DFT results

TaVN2 (P-6), +2% biaxial strain in the (0001) plane by PBE -> volume 11 Å³ per atom
Sn6SiC5 (Cm), at 6 GPa by r2SCAN -> lattice constant a 13.55 Å, lattice constant b 3.125 Å, lattice constant c 10.74 Å, density 6.765 g/cm³, mean distance to the nearest neighbour 1.995 Å, shortest distance from Sn to its first shell of neighbours 2.100 Å
LiLa2FeO6 (R-3), -1.2% biaxial strain in the (0001) plane by CHGNet 0.3.0 (machine-learned potential) -> energy relative to the unstrained cell 1.699 meV/atom, mean in-plane stress, positive in tension -2.106 GPa
AlGaMgO4 (R3m), at 3 GPa by r2SCAN -> hole mass (harmonic mean over directions) 1.138 m_e
HfVS4 (P-3m1), -2% biaxial strain in the (0001) plane by PBE+D3(BJ) -> density of states within about 0.4 eV of the Fermi level 0.386 states/eV per atom, spin polarisation near the Fermi level 52.29 %, largest spin moment on one atom 1.035 μB, mean in-plane stress, positive in tension -3.470 GPa
Cu (copper) (Fm-3m) by revPBE -> elastic constant C44 72.43 GPa [measured: C44 75 GPa (single crystal, 300 K)]
BiAlO3 (R3m), at 7.5 GPa by GLLB-SC -> mean electron effective mass 0.32 electron masses
TaNb2AsO10 (Pm), -3% uniaxial strain along [010] by r2SCAN -> hole mass (harmonic mean over directions) 1.819 m_e, energy relative to the unstrained cell 8.571 meV/atom, uniaxial stress, positive in tension -6.722 GPa
L12 Fe3Pt (Pm-3m), +2% uniaxial strain along [001], other dimensions held by PBEsol -> net magnetic moment 2.1 μB per atom [measured: unstrained Fe0.75Pt0.25 (alloy, Fm-3m): saturation moment per atom 2.27 μB (experiment)]
NiRu (P4/mmm) by LDA -> elastic constant C13 253.6 GPa, elastic constant C33 402.4 GPa, elastic constant C44 204.9 GPa, Poisson's ratio (Hill average) 0.307, longitudinal speed of sound in a polycrystal 6.620 km/s, transverse speed of sound in a polycrystal 3.496 km/s
ordered MgS0.5Te0.5 (P3m1), -1% biaxial strain in the (11-20) plane by MACE-MPA-0+D3(BJ) (machine-learned potential) -> energy relative to the unstrained cell 0.787 meV/atom, mean in-plane stress, positive in tension -0.429 GPa
Zr2NbCN2 (Imm2) by PBEsol -> lattice constant a 3.203 Å, lattice constant b 4.527 Å, lattice constant c 9.612 Å, density 7.513 g/cm³, mean distance to the nearest neighbour 2.236 Å
cubic cesium tin tribromide, -1.2% biaxial strain in the (111) plane by PET-MAD-S 1.6 (machine-learned potential) -> volume 39 Å³ per atom
Ti (Im-3m) by LDA -> density of states at the Fermi level 2.195 states/eV per atom, mean Fermi velocity 3.003 10⁵ m/s
ordered Cd0.75Zn0.25Se (P-43m) by PBEsol (remark: without LO-TO splitting) -> highest zone-center phonon frequency 198 cm⁻¹
vacancy-ordered double perovskite cesium hexachlorozirconate by HSE06 -> calculated band gap 5.1 eV [measured: Cs2ZrCl6 (Fm-3m): optical gap 4.77 eV (nanostructure, UV-visible absorption onset)]